Calculated properties

GGA-PBE gives rhombohedral ordered Sc0.5In0.5N (No. 166) (remark: without LO-TO splitting) a highest phonon wavenumber at q = 0 (without LO–TO splitting) of 564 cm-1. MACE-MPA-0+D3(BJ) (machine-learned potential) predicts that tetradymite-type Sb2SeTe2 (R-3m) (+1.5% biaxial strain in the (0001) plane) (remark: without LO-TO splitting) has a highest phonon wavenumber at q = 0 (without LO–TO splitting) of 175 cm-1. When unstrained Sb2SeTe2 (rhombohedral tetradymite-type, R-3m) is measured, the highest zone-centre phonon is 168 cm⁻¹ (300 K, polarised micro-Raman). GGA-PBE gives SrPbTi2O6 (P4/mmm) (P4/mmm order with 33% unlike pairs) a ΔE relative to the Fm-3m configuration of 0.496 meV/atom. r2SCAN+rVV10 predicts that ZnCdIn4Se8 (C2) has a directional harmonic mean hole mass ⟨1/mh*⟩⁻¹ of 0.329 m₀. DFT-LDA gives a free-standing 2D crystal of BrNSn an electron affinity χ of 4.9 eV. MACE-MPA-0 (machine-learned potential) predicts that LuAl5 (P6/mmm) has an atomic volume of 19 Å^3/atom. GGA-PBEsol gives orthorhombic GeO6Si2 (No. 21) (remark: doubtful) a directional harmonic mean hole mass ⟨1/mh*⟩⁻¹ of 3.015 m₀. r²SCAN predicts that orthorhombic Ag4MnO3 (No. 40) has a maximum local spin moment of 4.350 μB. Tersoff (force field) predicts that trigonal CSi3 (No. 156) (biaxial ε∥ = -1.2%, (0001) plane) has an elastic strain energy of 3.530 meV/atom and a mean in-plane normal stress in the tension-positive convention of -3.257 GPa. GGA-PBEsol predicts that trigonal PbSe3Sn2 (No. 164) (under uniaxial strain of -4.5% in the [0001] direction) has a lowest zone-centre optic mode frequency (negative when imaginary) of 36.47 cm-1. GGA-PBEsol gives WTiO4 (P-421m) (+4.5% biaxial strain in the (001) plane, other dimensions held) an elastic strain energy of 67.76 meV/atom and a mean in-plane normal stress in the tension-positive convention of 20.23 GPa. GGA-PBE predicts that trigonal Ba2O9SrTi3 (No. 164) has a calculated min. direct gap of 1.930 eV. GGA-PBE predicts that Cd2Mg2S3Te (P3m1) has an electron effective mass m* of 0.14 m₀. GGA-PBEsol predicts that cubic ordered Rb0.5K0.5Au (No. 225) (2 GPa) has an a of 7.671 Å, a density ρ of 7.629 g/cm3, an average nearest-neighbor distance of 3.322 Å, a shortest K–neighbor distance in the first coordination shell of 3.322 Å, a longest K bond length in the first coordination shell of 3.322 Å and a dilatation ΔV/V of -8.655 %. DFT-LDA predicts that ZrNiGe2Si2 (C2) (remark: doubtful: it includes the strain energy of another functional's geometry) has an E_f of -0.2 eV atom⁻¹. DFT-LDA predicts that tetragonal magnesium orthotitanate has an a of 5.920 Å, a lattice parameter c of 8.303 Å, a density ρ of 3.663 g/cm3, an average nearest-neighbor distance of 1.934 Å, a shortest O–neighbor distance in the first coordination shell of 1.882 Å and a longest O bond length in the first coordination shell of 2.082 Å. Experiment gives it a = 5.975, c = 8.414 Å (powder diffraction) and a density of 3.52 g/cm³ (tetragonal). SCAN gives rhombohedral LaScO3 (lanthanum scandate) (No. 167) (6 GPa) an atomic volume of 13 Å^3/atom. As measured, LaScO3 (Pnma) at ambient pressure has a volume of 13.31 Å³/atom (diffraction). GGA-PBE predicts that GeSn5N8 (Pm) (+2% biaxial strain in the (001) plane) has an atomic volume of 17 Å^3/atom. r²SCAN predicts that hexagonal Ir2Si (No. 194) (10 GPa) has a dilatation ΔV/V of -3.023 %. GGA-PBEsol predicts that Fe2PtPd (Pmmm) has a density ρ of 12.90 g/cm3, an average nearest-neighbor distance of 2.649 Å, an a of 2.674 Å, a b-axis lattice constant of 3.715 Å, a lattice parameter c of 5.353 Å and a mean distance between the palladium site and the 12 closest atoms of 2.663 Å. PBE+D3(BJ) predicts that a sheet of C has a mean 2D Young's modulus of 349.9 N/m. r²SCAN predicts that monoclinic NbO10TaV2 (No. 6) has an atomic volume of 12 Å^3/atom. r²SCAN gives cubic barium fluoride (No. 225) an E_f of -4.1 eV atom⁻¹. Experimentally, it has a formation enthalpy of -1208 kJ/mol, or -4.173 eV/atom (298 K). r²SCAN gives In6Se7 (P21/m) (+2.4% biaxial strain in the (001) plane) a calculated Eg of 0.3 eV. Measurements on unstrained In6Se7 (P21/m) find a band gap of 0.77 eV (20 K, microtransmittance).